- monoclinic SrCaV2O7 (space group C2, monoclinic): r²SCAN incompressibility 70 GPa
- rhombohedral Al3NiS6 (space group R-3, rhombohedral): HSE06 maximum site-projected spin moment 1.304 μ_B
- hexagonal V2GaB (space group P63/mmc, hexagonal), at the lattice parameters of V2GaC: r²SCAN+SOC density of electronic states g(E) within roughly 0.2 eV on either side of the Fermi level 0.310 states/eV per atom
- MgCd3Hg2Te6 (space group C2): HSE06 calculated direct gap E_g,dir 1.237 eV
- monoclinic Ga2SeSTe (space group Cc, monoclinic), shear strain of +1.5% between the [010] and [001] directions: HSE06 (remark: doubtful) effective mass of electrons 0.39 m0
- rhombohedral FeNi2Au (space group R-3m, rhombohedral): r²SCAN total magnetic moment per atom 1.15 μB per atom
- cubic W2AuSe4 (space group Fd-3m, cubic): N12 formation energy 0.17 eV per atom
- tetragonal La2NiGa10 (space group I4/mmm, tetragonal), biaxially strained by +3% in the (100) plane, cell otherwise fixed: r²SCAN density of electronic states g(E) within roughly 0.4 eV on either side of the Fermi level 0.260 states/eV per atom, mean in-plane stress σ_∥ (positive = tensile) 4.536 GPa
- cubic Fe3Ge (space group Fm-3m, cubic), uniaxial strain ε = +1% along [111]: MS2 total magnetic moment per atom 1.51 μB per atom; vs experiment: unstrained Fe3Ge (Fm-3m): saturation moment per atom 1.323 μB (saturation magnetisation)
- D022 Pd3In: PBEsol density of electronic states g(E) within roughly 0.2 eV on either side of the Fermi level 0.440 states/eV per atom, average band velocity magnitude at E_F 5.942 10⁵ m/s, Voigt–Reuss–Hill shear modulus 53.00 GPa, isotropic Young's modulus in the Voigt–Reuss–Hill (VRH) scheme 144.3 GPa, elastic modulus C11 225.6 GPa, elastic modulus C12 129.6 GPa
- orthorhombic MnCoNi2 (space group Pmmm, orthorhombic), (001) in-plane biaxial strain of -1.5%: MEAM (force field) strain energy 5.187 meV atom⁻¹, mean in-plane stress σ_∥ (positive = tensile) -4.938 GPa
- tetragonal Ni5AlSe2 (space group I4/mmm, tetragonal): r²SCAN+D3(BJ) density of electronic states g(E) within roughly 0.2 eV on either side of the Fermi level 0.518 states/eV per atom
- monoclinic C8H4N2Se2 (space group P21/c, monoclinic), external pressure of 0.5 GPa: HSE06+D3 (remark: without LO-TO splitting) maximum zone-center phonon frequency (no LO-TO splitting) 3227 cm⁻¹
- trigonal InGa3Al4N8 (space group P3m1, trigonal), external pressure of 3 GPa: GLLB-SC effective mass of electrons 0.34 m0
- triclinic C3H5N9 (space group P-1, triclinic), (001) in-plane biaxial strain of +2%: optB86b-vdW calculated direct gap E_g,dir 3.425 eV
- monoclinic Si2H2Cl4 (space group P21/c, monoclinic), external pressure of 1 GPa: MVS calculated direct gap E_g,dir 5.399 eV